First-principles data

We ran r²SCAN+rVV10 on Sc2SrS4 (No. 62) and found that its mass density is 3.38 g cm⁻³, its energy above the lowest-energy combination of other phases is -48 meV atom⁻¹ and its cohesion energy is 5.58 eV per atom. We ran r2SCAN meta-GGA on Pt2GaGe3 (Pn-3m) and found that its ΔH_f is -0.40 eV per atom. We ran r²SCAN+rVV10 on HgSbAs (R3m) and found that its ΔH_f is 0.07 eV per atom. When a SnBeAg2Se4(101) slab (No. 82) is calculated with r²SCAN+rVV10, the γ_surf is 0.48 J/m². We ran r²SCAN+rVV10 on a Be2GeSiP4(102) slab (No. 121) and found that its ionisation energy is 5.72 eV. When a W2N3(10-12) slab (No. 193) is calculated with r2SCAN meta-GGA, the γ_surf is 2.40 J/m². We ran r²SCANh on CuBaO2 (No. 131) and found that its ΔH_f is -1.85 eV per atom. When ordered GaSb0.2As0.8 (No. 36) is calculated with r2SCAN meta-GGA, the average volume per atom is 23.9 Å^3/atom. When Sn24Pb2Cu27Sb4 (No. 166) is calculated with r2SCAN meta-GGA, the net magnetization is 0.00 μ_B/atom. When Sb7Te (R-3m) is calculated with r²SCAN+rVV10, the average volume per atom is 30.1 Å^3/atom. When a Pt5Mn5Sb4(110) slab (No. 82) is calculated with r2SCAN meta-GGA, the electron work function is 4.65 eV. When ZnAg2SiO4 (No. 7) is calculated with the study of doping limits (r²SCAN, against HSE06's band edges), the p-type Fermi level limit above E_v is 0.86 eV, the n-type doping limit below the conduction band minimum is 0.15 eV and the doping limit (lesser of n-type and p-type) is 0.15 eV. When ThSiS4 (No. 14) is calculated with GGA-PBEsol, the net magnetization is 0.00 μ_B/atom. When the (010) surface of LaCu3 (Immm) is calculated with r²SCAN+rVV10, the γ_surf is 1.25 J/m². When FeSi22O44(PO4) (P1) is calculated with r2SCAN meta-GGA (remark: the magnetic order is undecided), the net magnetization is 0.07 μ_B/atom. When MoSn7Cd8Cu16Te24Se7F (No. 8) is calculated with r²SCAN+rVV10 (remark: the magnetic order is undecided), the highest magnetic moment on any atom is 1.48 μ_B, the μ_0M is 0.02 T and the lowest energy among non-FM spin configurations, referenced to FM is 0.0 meV per magnetic atom. We ran r2SCAN meta-GGA on NiScB3 (No. 166) and found that its average volume per atom is 9.3 Å^3/atom. We ran r2SCAN meta-GGA on Pt2ThNd2 (No. 12) and found that its modulus of rigidity is 24 GPa and its Young's modulus of elasticity is 64 GPa. We ran r2SCAN meta-GGA on FeGe (No. 123) and found that its average volume per atom is 12.7 Å^3/atom. When FeGe (P213) is measured, the volume is 12.89 Å³/atom (diffraction). We ran r²SCAN+rVV10 on the (11-20) surface of La2Th (P6/mmm) and found that its electron work function is 3.18 eV. We ran r2SCAN meta-GGA on MoZr2O7 (No. 14) and found that its bulk modulus K is 61 GPa. When Al2CmN3 (No. 36) is calculated with r2SCAN meta-GGA, the ΔH_f is -1.53 eV per atom. When Ti5BSb3 (No. 193) is calculated with GGA-PBEsol, the net magnetization is 0.00 μ_B/atom. When Mo8PdCo7Sr16O48 (No. 2) is calculated with r²SCAN+U, the computed bandgap energy is 0.92 eV. We ran r2SCAN meta-GGA on neutral V_O in Ru2Sr2O7 (No. 227) and found that its change in net spin moment caused by a single vacancy is -1.44 μ_B. When Ga2IrBa6 (No. 189) is calculated with r2SCAN meta-GGA, the modulus of rigidity is 5 GPa and the Young's modulus of elasticity is 15 GPa. When Ca3CO (Pnma) is calculated with r²SCAN+rVV10, the mass density is 2.82 g cm⁻³ and the cohesion energy is 4.60 eV per atom. When HfK2O3 (No. 63) is calculated with r2SCAN meta-GGA, the ΔH_f is -2.73 eV per atom. When ordered In0.75Ga1.25O3 (No. 230) is calculated with r2SCAN meta-GGA, the hydrogenic donor ionization energy E_D is 18.4 meV, the a_B* of a hydrogen-like donor is 27.6 Å and the effective static dielectric constant seen by a point charge is 14.2. When Ca2Fe2O5 (P-3m1) is calculated with r²SCAN+U, the net magnetization is 0.00 μ_B/atom. When TiCr2O5 (No. 15) is calculated with r²SCAN+U, the net magnetization is 0.00 μ_B/atom. We ran HSE06 hybrid DFT on CaNdAlO4 (Cmmm) (remark: without spin-orbit coupling) and found that its electron complexity factor (HSE06) is 1, its minimum eigenvalue of the electron effective mass tensor at the HSE06 level is 0.46 mₑ, its HSE06 electron effective mass along the heaviest direction is 0.62 mₑ, its minimum vertical separation between the two lowest conduction bands near the CBM (HSE06) is 1.63 eV, its assured N_v*K* for electrons (HSE06) is 1 and its assured DOS mass m_d* for electrons from HSE06 is 0.50 mₑ.